Computed values

Crystal & Space group & System & observed & Functional & Remark & Result \\
\hline
rhombohedral Ba2 Bi1 O6 Os1 & R-3 & [1-100] axis strained uniaxially by +1.5% & - & rev-vdW-DF2 & not the ground state & largest spin moment on one atom 1.987 μB \\
MgFeF6 & R-3 & +1.6% biaxial strain in the (0001) plane & - & HSE & - & largest spin moment on one atom 3.578 μB \\
TiMn2O6 & P-31m & - & - & LDA (VWN) & not the ground state & largest spin moment on one atom 2.484 μB \\
defect chalcopyrite MnGa2Se4 & - & (001) biaxial strain, ε = -1.2% & unstrained MnGa2Se4 (I-4): ordered moment = 4.8 μB (for Mn, neutron powder diffraction at 4.2 and 3 K) & HSE & - & largest spin moment on one atom 4.543 μB; energy relative to the unstrained cell 1.016 meV/atom; mean in-plane stress, positive in tension -0.541 GPa \\
Cs2NaFeCl6 double perovskite & Fm-3m & sheared by +1.5% between the [001] and [110] axes & unstrained Cs2NaFeCl6 (Fm-3m): ordered moment = 3.4 μB (for Fe, 1.5 K, neutron powder diffraction) & GGA-PBEsol & - & largest spin moment on one atom 3.900 μB; energy relative to the unstrained cell 0.217 meV/atom; shear stress 0.171 GPa \\
rhombohedral F6 Ni1 Pd1 & R-3 & - & - & HSE & - & largest spin moment on one atom 1.766 μB \\
triclinic C2 Cu1 N2 Se2 & P-1 & lattice fixed to that of CuC2N2S2 & - & r2SCAN+D3(BJ) & - & largest spin moment on one atom 0.498 μB \\
triclinic As2 Cu1 Mn2 O8 & P-1 & lattice fixed to that of CuZn2As2O8 & - & LDA+U & doubtful & largest spin moment on one atom 4.474 μB \\